First-principles data

Task: estimate the PBE+D3(BJ) result for Cd2Hg2STe3 in Pm, no. 6 ((100)-plane biaxial strain: -2.4%).
Answer: volume 31.9 Å³ per atom

Q: What does HSE06@PBE give for BaSr2Sn3O9 in P4/mmm, no. 123?
A: The theoretical smallest direct gap is 3.576 eV.

Q: What does DFT (PBE) give for In4Ga3AlN8 in Pm (+4.5% shear strain between [001] and [010])?
A: The hole mass (harmonic mean over directions) is 0.188 m_e, the energy relative to the unstrained cell is 5.293 meV/atom and the shear stress is 2.747 GPa.

Task: estimate the DFT (PBEsol) result for a 2D form of SnO (uniaxial ΔL/L_0 = +4% along the in-plane direction orthogonal to a shortest lattice vector).
Answer: ionization energy 5.45 eV

Q: What does optB88-vdW give for PdPtS2 in R3m, no. 160?
A: The elastic constant C13 is 39.10 GPa, the elastic constant C33 is 71.94 GPa, the elastic constant C44 is 23.39 GPa and the Poisson's ratio (Hill average) is 0.323.

Task: estimate the HSE06@PBE result for HfZrSn2S8 in C2/m, no. 12 (uniaxial strain ε = +1% along [010]).
Answer: theoretical smallest direct gap 1.132 eV

Task: estimate the DFT (PBEsol) result for CdZnSe2 in P3m1, no. 156.
Answer: bulk modulus 57 GPa

Q: What does MACE-MPA-0 (machine-learned potential) give for TaW2 in I4/mmm, no. 139?
A: The volume is 16.7 Å³ per atom.

Task: estimate the HSE06@PBE result for SnGe3O8 in Cmmm, no. 65.
Answer: theoretical smallest direct gap 2.572 eV

Task: estimate the DFT (PBE) result for RhNiCu in Fmm2, no. 42.
Answer: density 9.790 g/cm³, mean distance to the nearest neighbour 2.487 Å, lattice constant a 2.675 Å, lattice constant b 4.413 Å, lattice constant c 12.94 Å and mean distance from the Rh site to its 14 nearest neighbours 2.746 Å

Q: What does DFT (PBEsol) give for a sheet of SnCdSe2?
A: The theoretical smallest direct gap is 1.742 eV.

Q: What does MACE-MPA-0 (machine-learned potential) give for MgCdZn2O4 in Pm, no. 6?
A: The formation energy is -1.75 eV per atom.

Q: What does DFT (PBEsol) give for B1 LiH (+1.6% strain along [111], no Poisson relaxation) (remark: without LO-TO splitting)?
A: The highest zone-center phonon is 613 cm⁻¹.
Experiment gives unstrained LiH (Fm-3m) a highest zone-centre phonon of 590.4 cm⁻¹ (zone-centre TO phonon).

Q: What does DFT (PBE) give for NaMgAs in P63/mmc?
A: The formation energy is -0.52 eV per atom.

Task: estimate the r2SCAN meta-GGA result for InSn3 in Fm-3m, no. 225 (uniaxial strain ε = -0.8% along [111]).
Answer: density of states within about 0.2 eV of the Fermi level 0.570 states/eV per atom, energy relative to the unstrained cell 0.303 meV/atom and uniaxial stress, positive in tension -0.011 GPa

Task: estimate the PET-MAD-S 1.6 (machine-learned potential) result for CsRbZrF6 in P3m1.
Answer: volume 18.5 Å³ per atom

Task: estimate the DFT-LDA result for Ge4SSe3 in Pm, no. 6 ((001)-plane biaxial strain: -0.8%) (remark: doubtful).
Answer: hole mass (harmonic mean over directions) 0.519 m_e

Q: What does DFT (PBEsol) give for Mo2Nb3N5 in R-3m, no. 166?
A: The density of states within about 0.2 eV of the Fermi level is 0.606 states/eV per atom.

Task: estimate the DFT (PBEsol) result for NbWCr2N2 in P4/nmm, no. 129 (P4/nmm ordering, 50% unlike pairs) (remark: doubtful: it includes the strain energy of another functional's geometry).
Answer: formation energy -0.59 eV per atom

Task: estimate the PBE0@PBE result for GeSiO4 in P-3m1, no. 164.
Answer: theoretical band gap 6.40 eV

Q: What does PBE+D3(BJ) give for InGaSe2 in R3m, no. 160?
A: The lattice constant a is 3.894 Å, the lattice constant c is 24.34 Å, the density is 5.338 g/cm³ and the mean distance to the nearest neighbour is 2.570 Å.

Task: estimate the DFT (PBEsol) result for rhombohedral GeSe in R3m, no. 160 ((0001)-plane biaxial strain: +2%) (remark: without LO-TO splitting).
Answer: highest zone-center phonon 99 cm⁻¹
Measurements on unstrained GeSe (gamma, hexagonal layered, P63mc) find a highest zone-centre phonon of 269 cm⁻¹ (Raman spectroscopy).

Q: What does PET-MAD-S 1.6 (machine-learned potential) give for MoWS6 in P4mm, no. 99 (remark: doubtful: it relaxed to a cell whose proportions differ from the given one's by over 8%)?
A: The bulk modulus is 45 GPa.

Q: What does r2SCAN meta-GGA give for In2AuSb3 in P-3m1?
A: The density of states within about 0.2 eV of the Fermi level is 0.513 states/eV per atom.

Q: What does SevenNet-l3i5 (machine-learned potential) give for TiTa2V5C4 in P3m1, no. 156?
A: The formation energy is -0.51 eV per atom.

Task: estimate the DFT (PBEsol) result for HfZr2Ta5Si4 in Cmm2, no. 35.
Answer: formation energy -0.67 eV per atom

Task: estimate the PBE0@PBE result for InAlO3 in R32, no. 155.
Answer: theoretical smallest direct gap 4.910 eV

Task: estimate the HSE06@PBE result for InAl2GaS6 in R3, no. 146 ((11-20)-plane biaxial strain: +2.4%).
Answer: theoretical band gap 2.51 eV

Q: What does MACE-MPA-0 (machine-learned potential) give for Pb2HfTiO6 in Pmm2, no. 25?
A: The volume is 14.0 Å³ per atom.

Task: estimate the HSE06@PBE result for Sn2BiNbO6 in Pmm2, no. 25 (cell parameters taken from Pb2BiNbO6).
Answer: theoretical smallest direct gap 2.693 eV

Task: estimate the DFT-LDA result for MgZr in R-3m, no. 166.
Answer: volume 21.0 Å³ per atom

Task: estimate the DFT (PBEsol) result for anti-CdCl2-type Cs2O ((0001)-plane biaxial strain: -3.6%, cell clamped out of plane).
Answer: hole mass (harmonic mean over directions) 1.872 m_e and mean in-plane stress, positive in tension -1.345 GPa